DFT results

Mo4Au in Fmmm
functional: PET-OMat-S (machine-learned potential)
volume: 16.2 Å³ per atom

CoIn$_2$ in Fm$\bar{3}$m, #225
functional: DFT-r2SCAN
remark: doubtful: a missing or small moment may come from starting with too little spin, or none
volume: 19.3 Å³ per atom
lab value: CoIn2 (Fddd): volume = 18.46 Å³/atom (diffraction)

C$_3$H$_6$N$_8$O in P2$_1$/c, #14, at 1 GPa
functional: PET-OMat-S+D3(BJ) (machine-learned potential)
volume: 9.2 Å³ per atom
lab value: C3H6N8O (P21/c) at ambient pressure: volume = 9.62 Å³/atom (116 K, diffraction)

IrPtCo$_6$Si$_4$ in Pm, #6, +1% biaxial strain in the (001) plane, other dimensions held
functional: DFT-r2SCAN
net magnetic moment: 0.40 μB per atom

Sn$_3$Te$_4$ in R$\bar{3}$m, #166, +0.75% biaxial strain in the (0001) plane
functional: rVV10
volume: 34.3 Å³ per atom

RuPd3Ir2Si3 in Imm2
functional: DFT-r2SCAN
formation energy: -0.51 eV per atom

tetragonal plumbous oxide, +2% uniaxial strain along [100]
functional: r²SCAN+rVV10
lattice constant c: 5.010 Å
density: 9.347 g/cm³
mean distance to the nearest neighbour: 2.304 Å
shortest distance from Pb to its first shell of neighbours: 2.304 Å
longest distance from Pb to its first shell of neighbours: 2.328 Å
mean transverse strain: -0.986 %
lab value: unstrained PbO (litharge (tetragonal), P4/nmm): density = 9.3 g/cm³; unstrained PbO (tetragonal, P4/nmm): a = 3.976, c = 5.025 Å

Ca$_2$CdSeO$_6$ in Fm$\bar{3}$m, #225
functional: BEEF-vdW
remark: without LO-TO splitting
highest zone-center phonon frequency: 747 cm⁻¹

Pb$_4$S$_3$Te in C2/c, #15
functional: DFT-PBEsol
lattice constant a: 8.496 Å
lattice constant b: 17.14 Å
lattice constant c: 7.380 Å
density: 7.943 g/cm³
mean distance to the nearest neighbour: 2.943 Å
β of the conventional cell: 125.0 °

ZrTe in P-6m2, +3% uniaxial strain along [1-100]
functional: WC
volume: 23.6 Å³ per atom
lab value: unstrained ZrTe (P-6m2): volume = 23.68 Å³/atom (diffraction)

Ag6Au2In in Immm
functional: DFT-PBEsol
lowest optical phonon at the zone centre (negative if imaginary): 72.73 cm⁻¹

Li$_2$MgCdSb$_2$ in P$\bar{4}$m2, #115
functional: DFT-PBEsol
bulk modulus: 41 GPa